With PBEsol, we obtain for CGe<sub>4</sub>Si<sub>4</sub>Sn in R3m an a-axis length of 3.834 Å, a unit-cell edge length c of 47.78 Å, a mass per unit volume of 4.371 g/cm3, an average nearest-neighbour interatomic distance of 2.319 Å, a shortest Si nearest-neighbour distance of 2.262 Å and a first-shell Si bond distance (max.) of 2.397 Å. Calculations on ordered In<sub>0.5</sub>Ga<sub>0.5</sub>S in P-6m2 with PET-OMAD-S+D3(BJ) (machine-learned potential) yield a minimum optical phonon frequency ω<sub>min</sub> at the Γ point (imaginary modes negative) of 17.58 cm-1. With PBE, we obtain for Mg2TiGeO6 in R3 (-3% biaxial strain in the (0001) plane, other dimensions held) a computed energy band gap of 3.59 eV. Calculations on Bi<sub>2</sub>GeS<sub>7</sub>Sb<sub>2</sub> in P-3m1 with GLLB-SC yield an average electron effective mass of 0.27 mₑ. With PBE, we obtain for N<sub>3</sub>Sc<sub>2</sub>Y in P-3m1 an a-axis length of 3.287 Å, a unit-cell edge length c of 16.09 Å, a mass per unit volume of 4.872 g/cm3, an average nearest-neighbour interatomic distance of 2.308 Å, a shortest Y nearest-neighbour distance of 2.388 Å and a first-shell Y bond distance (max.) of 2.388 Å. Calculations on Fe7Co3Pd3Ni in P4mm (+2.4% biaxial strain in the (001) plane) with MACE-MPA-0 (machine-learned potential) yield a strain energy E<sub>s</sub> of 4.107 meV per atom and a ⟨σ<sub>∥</sub>⟩ (tension positive) of 2.190 GPa. With r²SCAN, we obtain for HfSn in P2<sub>1</sub>3 a DOS near E<sub>F</sub> (about ±0.2 eV) of 0.777 states/eV per atom. With PBEsol, we obtain for ordered Cd<sub>0.5</sub>Zn<sub>0.5</sub>WO<sub>4</sub> in P2 (sheared by +3% between the [001] and [010] axes) an average nearest-neighbour interatomic distance of 1.893 Å, a shortest O nearest-neighbour distance of 1.798 Å and a first-shell O bond distance (max.) of 2.425 Å. Calculations on Ga4AlP5 in I-4 with PBEsol yield a V/N of 20.2 Å³/atom. With PET-OMat-S (machine-learned potential), we obtain for ordered Hf<sub>0.125</sub>Ti<sub>0.875</sub>Si in Pm (-1.5% (001) biaxial strain) a strain energy E<sub>s</sub> of 5.783 meV per atom and a ⟨σ<sub>∥</sub>⟩ (tension positive) of -4.117 GPa. Calculations on a sheet of SnGeBi4Se8 with LDA yield an IP of 5.50 eV. With PBE+D3(BJ), we obtain for HfMoS<sub>4</sub> in P-6m2 a V/N of 19.2 Å³/atom. Calculations on C<sub>4</sub>CuEu in I4/mmm with PBE+U yield an a-axis length of 9.777 Å and a unit-cell edge length c of 6.934 Å. With r²SCAN+rVV10, we obtain for GeO<sub>4</sub>Sn<sub>2</sub>Zn in Imm2 (at p = 3 GPa) a direction-averaged hole mass m<sub>h</sub> (harmonic mean) of 0.699 mₑ. With PBEsol, we obtain for NaFeO2 in C2/m (+1% uniaxial strain along [001]) a magnetization M of 0.00 μ_B/atom. Experiment gives unstrained NaFeO2 (R-3m) a saturation moment per atom of 1.25 μB (in a saturating field, pulsed-field magnetization to 25 T). With r²SCAN, we obtain for Al<sub>2</sub>LaLuO<sub>6</sub> in P4/mmm a direction-averaged hole mass m<sub>h</sub> (harmonic mean) of 0.838 mₑ.